| Crystal | Symmetry | Case | Functional | Remark | Atomic volume [Å3/atom] | experimental value |
|---|---|---|---|---|---|---|
| Ga₃AsTe₃ | R3m | 1.5 GPa | PBEsol | - | 24.7 | - |
| Nb₄Ta₃Hf | I4/mmm | - | r²SCAN | - | 18.4 | - |
| NiCo₂Nb₃Si₃ | P3m1 | [0001] axis strained uniaxially by -1% | r²SCAN | - | 15.0 | - |
| AlGaZn₂ | C2/m | -1.2% (001) biaxial strain | HSE06 | doubtful: it relaxed to a cell whose proportions differ from the given one's by over 8% | 15.9 | - |
| GaKTe₂ | Cccm | - | PET-MAD-S 1.6 (machine-learned potential) | - | 36.3 | - |
| CaMg2S3 | C2/m | - | WC | - | 19.3 | - |
| CH4N2Te | P21/c | - | r2SCAN+D3(BJ) | - | 14.3 | - |
| La3Au2 | I4/mmm | - | SevenNet-l3i5 (machine-learned potential) | doubtful: it relaxed to a cell whose proportions differ from the given one's by over 8% | 30.2 | - |
| AlNiRu | Cmcm | - | PBEsol | - | 12.5 | - |
| RbGaHf2O6 | P4/mmm | - | r²SCAN | - | 14.4 | - |
| Al₆NiRu₅ | Cmmm | - | PBEsol | - | 13.0 | - |
| Au₅Cr₃ | Cmmm | -1.5% (001) biaxial strain | PET-OMat-S (machine-learned potential) | not the ground state | 17.0 | - |
| CaAuBi | P63/mmc | - | WC | - | 26.6 | CaAuBi (F-43m): volume 26.80 Å³/atom (diffraction) |
| Al₃Cr | I4/mmm | - | r²SCAN | - | 14.7 | - |
| InIr₃B | R3̄m | - | PBEsol | - | 14.2 | - |
| B2 CaTe | - | 1 GPa | HSE06 | - | 29.4 | CaTe (Fm-3m) at ambient pressure: volume 31.93 Å³/atom (diffraction) |